Formula; Space group; Case; lab value; Method; Remark; Result
(11-20) TiNbRu4Al2 surface; R-3m; 6.4 Å thick; -; r²SCAN; -; calculated band gap 0.00 eV
NaLiTa2O6; R3; neutral V_Na defect, calculated in a cell of 40 atoms; -; LDA; -; "calculated largest energy gap near the Fermi level 4.346 eV; calculated energy gap between occupied and unoccupied states 0.000 eV"
SnCuO2; P4mm; 2D sheet, 3-layer-thick film; -; PBE+D3; doubtful; electron work function 4.97 eV
(10-10) wurtzite gallium(III) nitride surface; -; 5.5 Å thick; "GaN (P63mc): ionisation energy 7.5 eV (p-type; sum of electron affinity and band gap)"; PBE; -; ionization potential (IP) 5.87 eV
dicopper antimonide; P4/nmm; Ga_Sb defect, 1/8 substitution; -; LDA; -; density of states within about 0.4 eV of the Fermi energy 0.317 states/eV per atom
rhombohedral antimony; -; neutral Sb_i defect, calculated in a cell of 32 atoms; -; vdW-DF; -; density of states within about 0.4 eV of the Fermi energy 0.459 states/eV per atom
Zn3SSeTe; P3m1; -; -; MACE-MPA-0 (machine-learned potential); without LO-TO splitting; highest-frequency Γ mode without LO–TO splitting 278 cm-1
ZnCdNi4O8; I-4m2; -; -; PBE; -; "mass per unit volume 5.975 g/cm³; average nearest-neighbor distance 1.964 Å; a 5.880 Å; c-axis length 8.690 Å; mean interatomic distance between cadmium and its 4 nearest neighbouring atoms 2.132 Å; mean interatomic distance between zinc and its 4 nearest neighbouring atoms 2.032 Å"
In5AlAs4P2; Pmm2; -; -; PBEsol; -; volume 26.3 Å3/atom
LiPt; -; slab model of the (11-20) surface, ~8 Å thick, outermost Li replaced by In; -; PBEsol; -; density of states within about 0.2 eV of the Fermi energy 0.489 states/eV per atom
HfWZr4Ti2N8; I4/mmm; -; -; PET-OMat-S (machine-learned potential); -; "polycrystalline transverse sound velocity 3.914 km/s; Debye temperature Θ_D from the average sound velocity 579.5 K"
HfZrN2; Pmmn; -; -; PBE; -; "a 3.176 Å; length of lattice vector b 5.474 Å; c-axis length 5.503 Å; mass per unit volume 10.34 g/cm³; average nearest-neighbor distance 2.276 Å; shortest nearest-neighbor distance 2.268 Å"
InGa5P6; Cm; neutral In_P defect (site 1 of 4), calculated in a cell of 36 atoms; -; PBEsol; -; "average outward displacement of the defect's nearest neighbors 0.177 Å; maximum host-atom displacement 0.247 Å"
(11-20) InGaBi2 surface; R-3m; 6.4 Å thick; -; r²SCAN; doubtful; density of states within about 0.2 eV of the Fermi energy 0.500 states/eV per atom
LaAgOS; P4/nmm; (100) surface, 16.4 Å film; -; r²SCAN; -; electron affinity χ 2.66 eV
(100) Ni2TlS2 surface; I4/mmm; 7.4 Å thick; -; LDA; -; density of states within about 0.2 eV of the Fermi energy 1.003 states/eV per atom
MgCd2STe2; I-4m2; neutral Te_Cd defect, 30-atom cell, μ_i = μ_i(pure element); -; SevenNet-l3i5 (machine-learned potential); -; formation enthalpy 1.84 eV
(100) VSnO4 surface; Cmmm; 9.7 Å thick; -; PBEsol; -; electron work function 6.69 eV
(100) RuNiGe2 surface; P2_1; 4.8 Å thick; -; MACE-MPA-0 (machine-learned potential); -; γ_surf 1.21 J/m2
(001) rocksalt yttrium bismuthide surface; -; 15.6 Å thick; -; r²SCAN; -; density of states within about 0.2 eV of the Fermi energy 0.090 states/eV per atom
IrCoGeSi; -; slab model of the (100) surface, thickness ≈ 14 Å, indices referred to the ordered cell, Pd substituted for the outermost Ge; -; r²SCAN; -; "density of states within about 0.2 eV of the Fermi energy 0.338 states/eV per atom; spin polarisation of the electronic states near the Fermi level 4.62 %; maximum spin magnetic moment on a single atom 1.609 μ_B"
pyrite-type CdS2; Pa-3; Se substituting for S, 1 in 16; -; LDA; doubtful: it includes the strain energy of another functional's geometry; energy of substitution 0.36 eV
(11-20) LiNbO3-type magnesium metasilicate surface; -; 9.8 Å thick; -; PBE; -; γ_surf 1.03 J/m2
WGeSi; I4mm; (110) surface, 7.0 Å film; -; PET-OMat-S (machine-learned potential); -; γ_surf 1.74 J/m2
lithium cuprate; Immm; -; a = 3.661, b = 2.866, c = 9.397 Å (orthorhombic Immm, single crystal, 2 K, single-crystal neutron diffraction, on the paper's own axes), density 3.68 g/cm³ (single crystal, X-ray diffraction); LDA; -; "a 2.835 Å; length of lattice vector b 3.624 Å; c-axis length 9.039 Å; mass per unit volume 3.913 g/cm³; average nearest-neighbor distance 1.906 Å; shortest nearest-neighbor distance 1.901 Å"
GeBi2Te4; R-3m; 2D sheet, 2-layer-thick film; -; rVV10; -; ionization potential (IP) 5.06 eV
Bi2Sb2Se3Te3; Pm; -; -; MACE-MPA-0+D3(BJ) (machine-learned potential); -; formation energy per atom -0.28 eV atom⁻¹
Pb5S4Te; C2/m; -; -; HSE06; -; calculated band gap 1.03 eV
NaN3; C2/m; (100) surface, 14.8 Å film; -; LDA; doubtful: it includes the strain energy of another functional's geometry; γ_surf 0.26 J/m2
TaSi; Fm-3m; -; -; PBE; -; density of states within about 0.4 eV of the Fermi energy 0.595 states/eV per atom
TiTaC2; R-3m; neutral N interstitial, 28-atom cell; -; PBEsol; -; maximum host-atom displacement 0.193 Å
Cs4SnTe3S; R3m; -; -; PBEsol; -; volume 45.6 Å3/atom